DFT results

Compound  Symmetry  System  expt.  Functional  Remark  Result
AgK$_5$Te$_3$  P$\bar{6}$2m  -  -  DFT-PBEsol  without LO-TO splitting  highest zone-center phonon 146 cm⁻¹
Al$_7$Ag$_3$Co$_4$  P3m1  same cell size and shape as Co$_4$Cu$_3$Al$_7$  -  DFT-PBE  doubtful  magnetic moment 0.18 μB per atom
hexagonal-diamond germanium  P6$_3$/mmc  -  Ge (diamond, Fd-3m): Debye temperature = 360 K (mean value)  DFT-PBE  doubtful  elastic Debye temperature 331.9 K
PdPt$_6$Li  P4/mmm  -1% [001] uniaxial strain  -  PW91  -  density of states within about 0.2 eV of the Fermi level 1.056 states/eV per atom
B2 LaMg  -  -  a = 3.973 Å (CsCl type)  DFT-PBEsol  -  lattice constant a 3.908 Å; density 4.540 g/cm³; mean distance to the nearest neighbour 3.385 Å
LaTm  P$\bar{6}$m2  -  -  MACE-MPA-0 (machine-learned potential)  -  elastic constant C44 14.99 GPa; Poisson's ratio (Hill average) 0.310; longitudinal speed of sound in a polycrystal 2.691 km/s; transverse speed of sound in a polycrystal 1.411 km/s; elastic Debye temperature 145.3 K
In$_6$LaLi  P4/mmm  -  -  DFT-r2SCAN  -  density of states within about 0.2 eV of the Fermi level 0.475 states/eV per atom
pyrite-type PdS2  Pa-3  -  PdS2 (Pbca): formation enthalpy = -81 kJ/mol (298 K, thermochemical tables)  DFT-PBE  -  formation energy -0.20 eV per atom